When NaBiNi2O6 in P312 is calculated with r²SCAN+rVV10, the ΔEf is -1.15 eV/atom.

When MgNiO2 in P2/m is calculated with r²SCAN+U, the computed smallest direct gap is 3.94 eV.

When fergusonite lutetium orthoniobate in C2/c is calculated with hybrid DFT (HSE06), the computed smallest direct gap is 5.32 eV.

We ran HSEsol on CsYCdSe3 in Cmcm and found that its computed band gap is 3.07 eV. Experiment gives it an optical gap of 2.54 eV (for light along the 11.1 Å axis, at an unstated temperature, by optical absorption, on a single crystal).